compound & symmetry & case & method & calculated band gap E_g [eV] & expt. \\
\hline
(010)-oriented Al4AuPdY2 surface & No. 38 & 4.3 Å film & SCAN+rVV10 & 0.0 & - \\
PdCa3Ba & - & film with its surfaces parallel to the (10-10) planes, about 14 Å thick (on the ordered crystal's own axes) & hybrid DFT (HSE06) & 0.0 & - \\
Cd2Ge & No. 225 & - & SCAN & 0.0 & - \\
chalcopyrite CdSiP2 & - & - & DFT (PBEsol) & 1.2 & band gap 2.2 eV (chalcopyrite, 298 K) \\
ScVB4 & - & (11-20) film, about 8 Å thick & hybrid DFT (HSE06) & 0.0 & - \\
(001)-oriented Ni2Mo surface & No. 63 & 8.3 Å film & WC & 0.0 & - \\
(11-20)-oriented SnPbO3 surface & No. 148 & 8.2 Å film & HSE12s+SOC & 3.9 & bulk SnPbO3 (Fd-3m): band gap 2.8 eV (powder, UV-vis diffuse reflectance) \\
(110)-oriented InCuAuHf surface & No. 216 & 4.6 Å film & r2SCAN+SOC & 0.0 & - \\
(110)-oriented Ni2Zr2GeSb surface & No. 122 & 6.3 Å film & hybrid DFT (HSE06) & 0.0 & - \\
(010)-oriented Zn3PtBa surface & No. 36 & 18.0 Å film & HISS & 0.0 & - \\
(11-20)-oriented LaSrAsS surface & No. 160 & 8.6 Å film & DFT (r2SCAN) & 1.2 & - \\
Al2NiPd6 & - & film with its surfaces parallel to the (001) planes, about 12 Å thick ({110} on the underlying tetragonal axes) & DFT (r2SCAN) & 0.0 & - \\
(001)-oriented PbTe2 surface & No. 205 & 3.8 Å film & WC & 0.0 & - \\
InAlGa2Mn2 & No. 38 & - & hybrid DFT (HSE06) & 0.0 & - \\
PdRu4Si5 & No. 123 & - & mBEEF & 0.0 & - \\
RuIr5 & P4/mmm & (110) surface, 7.6 Å film & mBEEF & 0.0 & - \\
YScInN3 & Pmmn & (010) surface, 9.4 Å film & HISS & 2.8 & - \\
InPdTiZr & No. 99 & - & DFT (PBEsol) & 0.0 & - \\
layered MoLiO2 & No. 166 & - & hybrid DFT (HSE06) & 0.0 & - \\
RbSeS2 & No. 1 & - & WC & 1.1 & - \\
Mo6W3Nb & No. 11 & - & HSE12s & 0.0 & - \\
La6PSb5 & No. 12 & - & HSEsol & 0.0 & - \\
SrCaGe & F-43m & - & HSEsol & 0.9 & - \\
CuIn3 & P21/m & (010) surface, 11.8 Å film & HSEsol & 0.0 & - \\